hexagonal CuY2PO2 in P6_3/mmc
functional: the study of doping limits (r2SCAN, against HSE06's band edges)
lowest Fermi level attainable by p-type doping, referenced to the VBM: -1.71 eV
n-type pinning energy below the CBM: 0.70 eV

orthorhombic WZnNa4N4 in I222
functional: HSE
computed lowest direct bandgap: 3.18 eV
computed band gap with SOC: 2.75 eV
mass density: 4.57 g/cc
formation energy ΔEcp relative to the most competing phases: 28 meV/atom

tetragonal V5O20P3 in P4/n
functional: HSE
computed lowest direct bandgap: 2.80 eV
mass density: 3.03 g/cc
formation energy ΔEcp relative to the most competing phases: 5 meV/atom

orthorhombic CuF2 in Fmm2
functional: HSE06+D3
magnetic moment per atom: 0.00 μ_B/atom

cubic AcB3C3 in Pm-3n
functional: the study of doping limits (r2SCAN, against HSE06's band edges)
lowest Fermi level attainable by p-type doping, referenced to the VBM: -0.51 eV
n-type pinning energy below the CBM: 0.91 eV

Ga4As2O9 in Cccm
functional: HSE
computed lowest direct bandgap: 4.01 eV
computed band gap with SOC: 4.01 eV

rhombohedral RbBO2 in R-3c
functional: GW (G0W0@r2SCAN)
computed band gap Eg: 7.31 eV

RbF in Pm-3m
functional: r²SCAN
atomic volume: 19.2 Å^3/atom
experiment: RbF (Fm-3m): volume 22.43 Å³/atom (diffraction)

orthorhombic AlLa3C (0 1 1) surface in Imma
functional: r²SCAN
surface energy: 0.83 J/m2

monoclinic Nb2MgO4 in Cc
functional: r²SCAN
K0: 171 GPa

ZnBeS2 in Pna21
functional: r2SCAN, averaged at 300 K, over all directions
avg. mh*: 1.06 m_e

triclinic Sn3Be2Se3S3Cl4 in P-1
functional: DD-r2SCANH with spin-orbit coupling
DD-r2SCANH minimum direct gap minus fundamental gap: 0.32 eV